1. SnS2 (Fd-3m): DFT-r2SCAN shear modulus (Hill average) 26.66 GPa, Young's modulus (Hill average) 66.90 GPa, elastic constant C11 71.88 GPa, elastic constant C12 32.32 GPa, elastic constant C44 32.55 GPa
2. zincblende GeSi: DFT-PBE shear modulus (Hill average) 54.78 GPa, Young's modulus (Hill average) 131.8 GPa, elastic constant C11 129.0 GPa, elastic constant C12 46.48 GPa, elastic constant C44 66.21 GPa
3. Cu2InO4Sc (No. 164), keeping the Cu2InAlO4 lattice: SevenNet-l3i5 (machine-learned potential) shear modulus (Hill average) 30.63 GPa, Young's modulus (Hill average) 87.39 GPa, elastic constant C11 238.5 GPa, elastic constant C12 138.8 GPa, elastic constant C13 162.0 GPa, elastic constant C33 493.6 GPa
4. bcc Ge, at p = 0.5 GPa: GFN1-xTB (tight binding) shear modulus (Hill average) 3.18 GPa, Young's modulus (Hill average) 9.44 GPa, elastic constant C11 119.0 GPa, elastic constant C12 102.3 GPa, elastic constant C44 1.45 GPa; vs lab value: Ge (Fd-3m) at ambient pressure: shear modulus 55.3 GPa, Young's modulus 138 GPa
5. KNbO3 (Pm-3m): DFT-PBE shear modulus (Hill average) 114.2 GPa, Young's modulus (Hill average) 281.3 GPa, elastic constant C11 381.3 GPa, elastic constant C12 72.12 GPa, elastic constant C44 93.03 GPa; vs lab value: C11 255 GPa (cubic perovskite), C12 80 GPa (cubic perovskite), C44 90 GPa (cubic perovskite)
6. BiGaIn2Sb2 (No. 44): MACE-MPA-0 (machine-learned potential) shear modulus (Hill average) 16.55 GPa, Young's modulus (Hill average) 43.70 GPa, Poisson's ratio (Hill average) 0.320, longitudinal speed of sound in a polycrystal 3.240 km/s, transverse speed of sound in a polycrystal 1.666 km/s, elastic Debye temperature 170.0 K
7. 4H-Si: PET-OMat-S (machine-learned potential) shear modulus (Hill average) 63.97 GPa, Young's modulus (Hill average) 155.2 GPa, elastic constant C11 179.7 GPa, elastic constant C12 53.57 GPa, elastic constant C13 36.64 GPa, elastic constant C33 197.0 GPa; vs lab value: Si (Fd-3m): shear modulus 64.1 GPa, Young's modulus 162 GPa
8. MgO3Ti (No. 15): rigid-ion Morse (force field) shear modulus (Hill average) 40.81 GPa, Young's modulus (Hill average) 103.0 GPa, Poisson's ratio (Hill average) 0.262, longitudinal speed of sound in a polycrystal 6.165 km/s, transverse speed of sound in a polycrystal 3.500 km/s, elastic Debye temperature 506.3 K; vs lab value: MgO3Ti (R-3): Debye temperature 687 K (from elastic constants, from the density and sound velocities measured by Liebermann); MgO3Ti (ilmenite structure, R-3): longitudinal speed of sound 8.38 km/s (polycrystal), transverse speed of sound 4.49 km/s (polycrystal)
9. In2PSb (No. 115): DFT-r2SCAN shear modulus (Hill average) 26.78 GPa, Young's modulus (Hill average) 68.85 GPa, elastic constant C11 95.55 GPa, elastic constant C12 23.75 GPa, elastic constant C13 41.19 GPa, elastic constant C33 78.17 GPa
10. AlCo4Ti (No. 216): EAM (force field) shear modulus (Hill average) 59.09 GPa, Young's modulus (Hill average) 155.0 GPa, elastic constant C11 198.5 GPa, elastic constant C12 106.2 GPa, elastic constant C44 69.70 GPa, Poisson's ratio (Hill average) 0.311
11. Ni5Au3 (I4/mmm): SevenNet-0 (machine-learned potential) shear modulus (Hill average) 32.24 GPa, Young's modulus (Hill average) 91.50 GPa, elastic constant C11 242.8 GPa, elastic constant C12 151.9 GPa, elastic constant C13 181.8 GPa, elastic constant C33 188.0 GPa
12. Ge3NiRu5Si3 (No. 44): SevenNet-l3i5 (machine-learned potential) shear modulus (Hill average) 23.21 GPa, Young's modulus (Hill average) 67.48 GPa, Poisson's ratio (Hill average) 0.454, longitudinal speed of sound in a polycrystal 5.484 km/s, transverse speed of sound in a polycrystal 1.598 km/s, elastic Debye temperature 229.6 K
13. InNZn2 (No. 63): PET-MAD-S 1.6 (machine-learned potential) shear modulus (Hill average) 21.06 GPa, Young's modulus (Hill average) 57.73 GPa, Poisson's ratio (Hill average) 0.371, longitudinal speed of sound in a polycrystal 3.906 km/s, transverse speed of sound in a polycrystal 1.771 km/s, elastic Debye temperature 235.7 K
14. Al2In2P3Sb (No. 6): r2SCAN+rVV10 shear modulus (Hill average) 35.69 GPa, Young's modulus (Hill average) 91.49 GPa, Poisson's ratio (Hill average) 0.282, Vickers hardness (empirical estimate) 5.389 GPa, longitudinal speed of sound in a polycrystal 5.315 km/s
15. AgAsCa (No. 194), keeping the CaAuAs lattice: DFT-PBEsol shear modulus (Hill average) 31.98 GPa, Young's modulus (Hill average) 81.78 GPa, elastic constant C11 147.6 GPa, elastic constant C12 77.49 GPa, elastic constant C13 26.16 GPa, elastic constant C33 67.52 GPa
16. As3In4P (No. 38): r2SCAN+rVV10 shear modulus (Hill average) 29.85 GPa, Young's modulus (Hill average) 77.29 GPa, Poisson's ratio (Hill average) 0.295, Vickers hardness (empirical estimate) 4.507 GPa, longitudinal speed of sound in a polycrystal 4.354 km/s
17. Al2H8KRb (No. 65): SevenNet-0 (machine-learned potential) (remark: doubtful) shear modulus (Hill average) 15.46 GPa, Young's modulus (Hill average) 39.40 GPa, Poisson's ratio (Hill average) 0.274, longitudinal speed of sound in a polycrystal 4.957 km/s, transverse speed of sound in a polycrystal 2.765 km/s, elastic Debye temperature 392.2 K
18. Sr2FeTaO6 (P4/mmm): SevenNet-l3i5 (machine-learned potential) shear modulus (Hill average) 87.38 GPa, Young's modulus (Hill average) 219.7 GPa, Poisson's ratio (Hill average) 0.257, longitudinal speed of sound in a polycrystal 6.438 km/s, transverse speed of sound in a polycrystal 3.681 km/s, elastic Debye temperature 516.8 K
19. SnSi7 (P-43m): GFN1-xTB (tight binding) shear modulus (Hill average) 39.38 GPa, Young's modulus (Hill average) 102.4 GPa, elastic constant C11 124.4 GPa, elastic constant C12 65.60 GPa, elastic constant C44 47.90 GPa, Poisson's ratio (Hill average) 0.300
20. Sn5Si3 (P-43m): MACE-MPA-0 (machine-learned potential) shear modulus (Hill average) 19.82 GPa, Young's modulus (Hill average) 53.48 GPa, elastic constant C11 78.23 GPa, elastic constant C12 49.46 GPa, elastic constant C44 24.57 GPa, Poisson's ratio (Hill average) 0.349
21. Ge2SiSn (No. 115): DFT-r2SCAN shear modulus (Hill average) 47.01 GPa, Young's modulus (Hill average) 114.5 GPa, elastic constant C11 138.6 GPa, elastic constant C12 20.32 GPa, elastic constant C13 44.32 GPa
22. HfZrTi2Si4 (Pm): SevenNet-0 (machine-learned potential) shear modulus (Hill average) 62.77 GPa, Young's modulus (Hill average) 163.8 GPa, Poisson's ratio (Hill average) 0.305, longitudinal speed of sound in a polycrystal 6.057 km/s, transverse speed of sound in a polycrystal 3.211 km/s, elastic Debye temperature 421.5 K
23. In3AsSb2 (I-4m2): PET-OMAD-S (machine-learned potential) shear modulus (Hill average) 21.63 GPa, Young's modulus (Hill average) 56.03 GPa, elastic constant C11 78.97 GPa, elastic constant C12 22.18 GPa, elastic constant C13 36.31 GPa, elastic constant C33 62.30 GPa
24. GaPt2 (No. 189): PET-OMat-S (machine-learned potential) shear modulus (Hill average) 34.51 GPa, Young's modulus (Hill average) 97.76 GPa, elastic constant C11 239.9 GPa, elastic constant C12 202.4 GPa, elastic constant C13 160.3 GPa, elastic constant C33 236.3 GPa
25. LiSbTe2 (Imma): PET-OMat-S (machine-learned potential) shear modulus (Hill average) 20.17 GPa, Young's modulus (Hill average) 52.07 GPa, highest zone-centre vibration of the computed cell 222.7 cm⁻¹, energy relative to the R-3m order 24.11 meV/atom, Poisson's ratio (Hill average) 0.291, longitudinal speed of sound in a polycrystal 3.499 km/s
26. Sr2SnNbO6 (P4/mmm): MACE-MPA-0 (machine-learned potential) shear modulus (Hill average) 70.49 GPa, Young's modulus (Hill average) 179.2 GPa, elastic constant C11 260.8 GPa, elastic constant C12 61.10 GPa, elastic constant C13 66.99 GPa, elastic constant C33 262.2 GPa
27. CoPt3Si4Zr4 (No. 6): SevenNet-l3i5 (machine-learned potential) shear modulus (Hill average) 60.84 GPa, Young's modulus (Hill average) 163.8 GPa, Poisson's ratio (Hill average) 0.346, longitudinal speed of sound in a polycrystal 5.199 km/s, transverse speed of sound in a polycrystal 2.521 km/s, elastic Debye temperature 333.3 K
28. CuRh (No. 187): PET-OMat-S (machine-learned potential) shear modulus (Hill average) 69.26 GPa, Young's modulus (Hill average) 184.7 GPa, elastic constant C11 311.1 GPa, elastic constant C12 146.9 GPa, elastic constant C13 114.7 GPa, elastic constant C33 291.9 GPa
29. C2SiSn (No. 156): PET-MAD-S 1.6 (machine-learned potential) shear modulus (Hill average) 121.6 GPa, Young's modulus (Hill average) 295.8 GPa, elastic constant C11 344.5 GPa, elastic constant C12 100.0 GPa, elastic constant C13 62.35 GPa, elastic constant C33 427.8 GPa
30. Ti (No. 225): PET-OMat-S (machine-learned potential) shear modulus (Hill average) 34.30 GPa, Young's modulus (Hill average) 90.75 GPa, elastic constant C11 116.1 GPa, elastic constant C12 70.15 GPa, elastic constant C44 44.89 GPa; vs lab value: Ti (P63/mmc): shear modulus 43.8 GPa (293 K); Ti (hcp, P63/mmc): Young's modulus 116 GPa
31. Ca2O6TiV (No. 123): SevenNet-l3i5 (machine-learned potential) shear modulus (Hill average) 70.88 GPa, Young's modulus (Hill average) 187.0 GPa, elastic constant C11 251.4 GPa, elastic constant C12 150.9 GPa, elastic constant C13 119.9 GPa, elastic constant C33 264.4 GPa
32. Al3Ga2InN6 (No. 157): r2SCAN+D3(BJ) shear modulus (Hill average) 108.2 GPa, Young's modulus (Hill average) 274.4 GPa, elastic constant C11 353.1 GPa, elastic constant C12 134.8 GPa, elastic constant C13 104.1 GPa